First-principles data

GW (G0W0@PBE) gives 2H-LiNbS2 (at 8 GPa) a calculated smallest direct gap of 1.984 eV.
PBEsol gives Ruddlesden-Popper Sr2SnO4 (I4/mmm) (+0.5% biaxial strain in the (001) plane) a calculated smallest direct gap of 3.142 eV. When unstrained Sr2SnO4 (Cmce) is measured, the optical gap is 4.6 eV (roughly, at an unstated temperature, by optical absorption).
AM05 gives Ba2PCl (R-3m) (+3% biaxial strain in the (10-10) plane) a calculated smallest direct gap of 1.512 eV.
PBE+D3(BJ) gives ZnGeO3 ilmenite (ε = +2% along [1-100], all other strain components zero) a calculated smallest direct gap of 1.983 eV.